Q: What does r²SCAN give for the (001) surface of Pt$_5$ZnP (space group P4/mmm)?
A: The E$_{surf}$ is 1.43 J m-2.

Q: What does r²SCAN give for ZrTaC2 (space group I41/amd)?
A: The atomic volume is 12.0 Å^3/atom.

Q: What does r2SCAN+rVV10 give for Y$_5$Bi$_4$Te (space group I4/m)?
A: The current spin polarization P (majority minus minority) is 0.00 %, the rms Fermi velocity is 7.08 10⁵ m/s, the minimum plasma frequency over all directions is 3.08 eV, the resistivity–mean free path product is 36.5 10⁻¹⁶ Ω m², the ρλ along the best axis is 34.7 10⁻¹⁶ Ω m² and the resistivity × electron MFP, worst axis is 37.4 10⁻¹⁶ Ω m².

Task: estimate the HSE result for ordered Mg$_{0.5}$Zn$_{0.5}$SiSb$_2$ (space group I$\bar{4}$).
Answer: calculated bandgap energy 1.13 eV

Q: What does HSE give for Fe$_2$SnS$_4$ (space group Pnma)?
A: The calculated bandgap energy is 2.09 eV.

Q: What does r²SCAN give for La$_4$Cu$_2$F (space group I4/mmm)?
A: The bulk modulus B is 53 GPa.

Task: estimate the r2SCAN+rVV10 result for NaNd3Te4 (space group P63/mmc).
Answer: bulk modulus B 44 GPa

Task: estimate the r2SCAN+DMFT at 600 K with no U on the anions result for Ti$_6$CN$_3$ (space group P2$_1$/m).
Answer: conductivity spectral weight from 0 to 0.5 eV in DMFT, normalised to its band-theory value 98 %, visible light transmittance of a 10 nm metal film (DMFT) 27 %, α$_{sol}$ (flat surface, DMFT) 45.7 %, DMFT absorption coefficient at 5000 nm 22.2 per μm, reflectivity at 5000 nm (DMFT) 80 % and calculated paramagnetic-state gap in the dynamical mean-field theory calculation of optical properties 0.0 eV

Q: What does r²SCAN give for Ru3Sn7 (space group Im-3m)?
A: The bulk modulus B is 120 GPa.
In the lab, it shows a bulk modulus of 118.1 GPa (powder, synchrotron X-ray diffraction in a diamond anvil cell below 8 GPa).

Task: estimate the AMSET (on r2SCAN's bands) result for orthorhombic InS (space group Pnnm) (wavelength: 405, thickness: 500, diameter: 20, bias: 1.2, gap: G0W0, bands: semilocal).
Answer: electron mobility (μ$_e$) in the PD 117.4 cm2/V·s and μ$_h$ (photodiode) 70.8 cm2/V·s

Task: estimate the r2SCAN+rVV10 result for MgO (space group F-43m).
Answer: crystal density 2.83 g/cc, formation energy ΔE$_{cp}$ relative to the most competing phases 171 meV atom⁻¹ and cohesive energy (E$_{coh}$) 5.19 eV per atom
Measurements on MgO (Fm-3m) find a density of 3.58 g/cm³ (Irtran 5) and a cohesive energy of 5.225 eV per atom.

Q: What does r²SCAN give for the (11$\bar{2}$0) surface of Mg$_{13}$Ir$_3$ (space group R$\bar{3}$c)?
A: The electron work function is 3.30 eV.

Task: estimate the r2SCAN, from the Fermi surface result for Zr$_2$InN (space group P6$_3$/mmc).
Answer: mean plasma frequency 3.70 eV

Task: estimate the derived from AMSET without the carriers' screening of phonons (r2SCAN's bands fitted to HSE06's, with spin-orbit coupling), and from the phonons' Boltzmann equation (r2SCAN) result for ZnIn$_2$GeN$_4$ (space group Pmn2$_1$) (temperature: 300).
Answer: maximum n-type thermoelectric figure of merit at 900 K (κ$_L$ scaled from 300 K) 0.0424

Q: What does r2SCAN+U give for Ag$_2$GaCrO$_4$ (space group P2/m)?
A: The bulk modulus B is 161 GPa.

Q: What does r2SCAN+rVV10 give for Ag6MgS4 (space group P42/nmc)?
A: The heat of formation is -0.34 eV per atom.